HgMoO<sub>4</sub> (C2/c) by DD-r2SCANH with spin-orbit coupling → calculated band gap 4.12 eV
TmNiGa<sub>4</sub> (Cmcm) by r²SCAN (remark: 4f levels left out) → calculated band gap 0.00 eV
Sr<sub>2</sub>CrWO<sub>6</sub> (C2/m) by r2SCAN+U → enthalpy of formation -2.79 eV per atom
Na<sub>2</sub>Sn<sub>2</sub>Se<sub>3</sub>(100) surface (I2<sub>1</sub>3) by r2SCAN+rVV10 → γ<sub>surf</sub> 0.47 J/m2
milotaite (PdSbSe) by r2SCAN+rVV10 → average volume per atom 21.4 Å³/atom; vs observed: volume 21.08 Å³/atom (diffraction)
NaSi2N3 (Cmc21) by r2SCAN+rVV10 → enthalpy of formation -1.28 eV per atom
Si2Te3 (P-31m), (10-13) surface by r2SCAN+rVV10 → γ<sub>surf</sub> 0.26 J/m2
AgCdAlTe<sub>3</sub>(010) surface (Cm) by r2SCAN+rVV10 → ionization potential 5.43 eV
RbLiMoO4 (Cc) by r²SCAN → net magnetic moment μ 0.00 Bohr magnetons per atom
Heusler Co<sub>2</sub>ZrSn(210) surface by r²SCAN → E<sub>vac</sub> − E<sub>F</sub> 3.88 eV
LaSnBi (Cmcm) by PBEsol → K<sub>0</sub> 57 GPa
theta-CuAl<sub>2</sub>(321) surface (I4/mcm) by r²SCAN → γ<sub>surf</sub> 1.27 J/m2
CaMgS<sub>2</sub> (R-3m) by G0W0@r2SCAN → calculated difference between the direct and fundamental G0W0 band gaps without excitonic effects 0.74 eV
Sr<sub>2</sub>GeS<sub>4</sub> (P2<sub>1</sub>/m) by r²SCAN → K<sub>0</sub> 36 GPa
BaNiTeO<sub>6</sub> (P312) by r2SCANh → enthalpy of formation -1.63 eV per atom
SrV2O5 (Pmmn) by r2SCAN+rVV10 → shear modulus G 46 GPa, Young's modulus of elasticity 113 GPa
KPr<sub>2</sub>Te<sub>3</sub> (P-3m1) by r2SCAN+rVV10 → crystal elongation from the Wulff construction 1, flatness of the Wulff construction 1.14, surface area fraction of the dominant form on the equilibrium crystal shape 76 %, weighted surface energy of the Wulff shape 0.46 J/m2, formation energy of a 5 nm nanoparticle -1.538 eV per atom, sphericity of the equilibrium crystal shape 0.85
CaGa<sub>2</sub>Te<sub>4</sub> (Cccm) by the study of doping limits (r2SCAN+rVV10, against HSE06's band edges) → n-type Fermi-level limit below E<sub>C</sub> -0.287 eV, p-type dopability limit above the valence band edge 0.11 eV
ordered ZnSe<sub>0.875</sub>S<sub>0.125</sub> (F-43m), germanium atom occupying a sulfur lattice site (GeS) by the study of a defect (r2SCAN, against HSE06's band edges, with one trapped carrier's self-interaction removed) → mid-gap defect formation energy in the most favourable chemical-potential limit 2.17 eV, formation energy of the defect on its preferred site (Fermi level at midgap, most favourable chemical potentials) 2.17 eV
CuSbTe(100) surface (C2/m) by r²SCAN → meta-GGA (r2SCAN) adsorption energy for *O 1.198 eV, ΔE_OOH* (r2SCAN) 3.72 eV, difference in adsorption energy (O minus OOH) at the r2SCAN level -2.53 eV
Cd4SeS3 (Pmn21) by r2SCAN+rVV10, without spin-orbit coupling, averaged at 300 K, over all directions → avg. m<sub>h</sub>* 1.18 m_e
BaMg2Au3 (P6/mmm), (10-10) surface by r²SCAN → γ<sub>surf</sub> 0.65 J/m2
DyAgSi (P-62m) by r²SCAN → shear modulus G 60 GPa, Young's modulus of elasticity 149 GPa
Li2CuPS4 (I-4) by r²SCAN → crystallographic density D<sub>x</sub> 2.64 g/cm³, E<sub>hull</sub> (compound itself excluded from the hull) 4 meV per atom, E<sub>coh</sub> per atom 3.62 eV per atom
Ba3Ho2O5Cl2 (I4/mmm) by HSE06 (remark: 4f levels left out) → calculated lowest direct bandgap 5.16 eV, calculated band gap with SOC 5.04 eV
Ba3InN (P4/mbm) by r²SCAN → average volume per atom 35.1 Å³/atom
Mg<sub>2</sub>Ag<sub>3</sub> (I4/mmm) by r²SCAN → K<sub>0</sub> 76 GPa
ordered CdSe<sub>0.5</sub>S<sub>0.5</sub> (P3m1), face: (1 1 0) by a search for surface states (r2SCAN+rVV10) → calculated energy range of the band gap covered by surface states 0.00 eV, calculated extent of occupied surface states into the band gap 0.00 eV, calculated intrusion of empty surface bands into the bulk gap 0.00 eV
InSb<sub>7</sub>(PO<sub>4</sub>)<sub>8</sub> (P1), spin-restricted by rev-vdW-DF2 → average volume per atom 13.6 Å³/atom
KSrVO<sub>4</sub> (P2<sub>1</sub>2<sub>1</sub>2<sub>1</sub>), spin-restricted by r²SCAN → shear modulus G 35.1 GPa, Young's modulus of elasticity 89 GPa
Hf2Ni6Pt (C2/m), (001) surface, no spin by r²SCAN → γ<sub>surf</sub> 2.27 J/m2
Sc<sub>2</sub>Tc<sub>3</sub>Si<sub>4</sub> (P2<sub>1</sub>/c) by r²SCAN → average volume per atom 14.9 Å³/atom